Ti4Fe2PdPtSb4 (I-4) by MACE-MPA-0 (machine-learned potential) -> mean atomic volume 18 Å³/atom
BaSrLa2Ti4O12 (I4/mmm) by SevenNet-0 (machine-learned potential) -> mean atomic volume 13 Å³/atom
Cd4TeS2Se (Cm) by OFR2 -> mean atomic volume 28 Å³/atom
HfZr5Sn2Ge (Amm2) by DFT-r2SCAN -> mean atomic volume 22 Å³/atom
ZnGaNO (Pmc21) by HSEsol -> mean atomic volume 11 Å³/atom
Y5Ag (P4/mmm) by MACE-MPA-0 (machine-learned potential) -> mean atomic volume 30 Å³/atom
WCo3 (I4/mmm) by MACE-MPA-0 (machine-learned potential) -> mean atomic volume 12 Å³/atom [expt.: WCo3 (P63/mmc): volume 11.69 Å³/atom (diffraction)]
Bi3ScO6 (R-3) by SevenNet-0 (machine-learned potential) -> mean atomic volume 16 Å³/atom
Mg5Zr4 (I4/mmm) by DFT-HSE06 -> mean atomic volume 23 Å³/atom
In2BiSbO8 (Immm) by DFT-PBEsol -> mean atomic volume 13 Å³/atom
Sc3NiAl3Si2 (P-62m) by DFT-PBEsol -> mean atomic volume 16 Å³/atom
ScTa8 (I4/mmm) by DFT-r2SCAN -> mean atomic volume 19 Å³/atom
Cu2Au2In5Sn3 (Fmm2) by HSE12s -> mean atomic volume 23 Å³/atom
Ni5Al3 (Cmmm) by DFT-PBEsol -> mean atomic volume 11 Å³/atom
NbAu2 (Cmmm) by DFT-HSE06 -> mean atomic volume 17 Å³/atom [expt.: NbAu2 (P6/mmm): volume 16.69 Å³/atom (diffraction)]
Ba3SrIr2O9 (P-3m1) by DFT-PBEsol -> mean atomic volume 15 Å³/atom